{"formula": "zinc aluminum sulfide", "sg": "No. 82", "xc": "PBE+D3", "average volume per atom [Å3/atom]": 20.5, "experimental value": "ZnAl2S4 (Fd-3m): volume 17.88 Å³/atom (diffraction)"}
{"formula": "ZrCo6Ge6", "sg": "No. 191", "case": "+2% equibiaxial strain in (0001)", "xc": "PET-MAD-S 1.6 (machine-learned potential)", "average volume per atom [Å3/atom]": 13.3, "experimental value": "unstrained ZrCo6Ge6 (P6/mmm): volume 13.32 Å³/atom (diffraction)"}
{"formula": "gamma-TiH", "sg": "P42/mmc", "case": "+3% biaxial strain in the (001) plane", "xc": "LDA (VWN)", "density of states within about 0.2 eV of the Fermi energy [states/eV per atom]": 0.673, "average vF [10⁵ m/s]": 2.363}
{"formula": "Na2Ni2O3", "sg": "P21/c", "xc": "PBE+U", "average volume per atom [Å3/atom]": 12.9}